[PET-OMat-S+D3(BJ) (machine-learned potential)] PbSi3C4 [P3m1] (remark: without LO-TO splitting): highest optical phonon frequency at Γ = 902 cm⁻¹
[r²SCAN] cubic Laves phase ZrV2, fixed ZrMo2 cell: calculated VBM–CBM gap = 0.00 eV [lab value: unstrained ZrV2 (Fd-3m): band gap 0 eV (a metal, no gap)]
[r²SCAN] AgSbBr4, ultrathin sheet: calculated minimum direct band gap = 1.738 eV
[PBE+D3(BJ)] t-Te, pressure: 2 GPa: cell parameter a = 4.205 Å, unit-cell parameter c = 5.973 Å, ρ = 6.951 g/cm^3, average distance from each atom to its closest neighbor = 2.922 Å, min. Te–1NN distance = 2.922 Å, maximum first-shell bond length around tellurium = 2.922 Å [lab value: Te (hex, P3121) at ambient pressure: a = 4.45 Å; Te (metallic, P3121) at ambient pressure: density 6.25 g/cm³ (293 K)]
[PBE] WTe2, sheet, +2% biaxial strain in its plane: DOS near EF (about ±0.2 eV) = 0.145 states/eV per atom
[WC] ScInN2 [P4/mmm]: electron effective mass m* = 0.10 m0
[rev-vdW-DF2] Ge2Al2O5 [P-3m1] (remark: doubtful: the gap is so narrow that the bands may be crossed or inverted): calculated minimum direct band gap = 0.625 eV
[PET-OMat-S (machine-learned potential)] MnFe2Ni3 [Pmmm], -0.75% biaxial strain in the (100) plane: cell volume per atom = 11.3 A^3/atom
[PBE] CoSO4 [Cmcm], pressure: 1.5 GPa: cell volume per atom = 11.4 A^3/atom [lab value: CoSO4 (Pnma) at ambient pressure: volume 11.45 Å³/atom (diffraction)]
[PET-OMat-S (machine-learned potential)] ilmenite NaBiO3 [R-3]: cell volume per atom = 15.2 A^3/atom [lab value: volume 14.31 Å³/atom (diffraction)]
[r²SCAN] CdHgZnS3 [Cm]: cell volume per atom = 23.5 A^3/atom
[rev-vdW-DF2] Sr2PbSnO6 [C2/m]: calculated VBM–CBM gap = 0.86 eV
[SevenNet-0 (machine-learned potential)] TaNb2TiCo8 [P3m1] (remark: without LO-TO splitting): highest optical phonon frequency at Γ = 321 cm⁻¹
[PBEsol] ordered Hf0.5Ti0.5N [P4/mmm], fixed HfZrN2 cell: average distance from each atom to its closest neighbor = 2.261 Å, ⟨d⟩ from the Ti site to its 6 NNs = 2.262 Å
[optB88-vdW] Lu4Ti3O12 [R-3], -2% (0001) biaxial strain (remark: doubtful): reciprocal of the direction-averaged inverse hole effective mass = 1.088 m0
[PBE] scheelite LaNbO4, +1.5% (001) biaxial strain (remark: doubtful): reciprocal of the direction-averaged inverse hole effective mass = 2.442 m0
[HSE06] GeS, ultrathin sheet, fixed GeSe cell: electron affinity χ = 3.34 eV
[SevenNet-0 (machine-learned potential)] CoNiCu2 [Imm2]: bulk modulus K = 155 GPa
[PBEsol] NbWO5 [I4mm], fixed ZrWO5 cell: DOS near EF (about ±0.2 eV) = 0.298 states/eV per atom
[HSE06+D3(BJ)] Cd5S3SeTe [Imm2]: calculated minimum direct band gap = 1.401 eV
[PBE] ZrSiO4 [P321], on the lattice of GeSiO4: electron effective mass m* = 0.61 m0
[PBEsol] HfZrSe4 [P-4m2]: lowest optical-branch frequency at the BZ center (negative for an imaginary mode) = -51.51 cm⁻¹
[PET-OMat-S (machine-learned potential)] Ba2ZnS3 [Pnma], -0.5% (001) biaxial strain: E_strain = 0.331 meV/atom, half-trace of the in-plane stress tensor (compression negative) = -0.389 GPa
[PET-MAD-S 1.6 (machine-learned potential)] MoSiC2 [P3m1]: cell volume per atom = 11.5 A^3/atom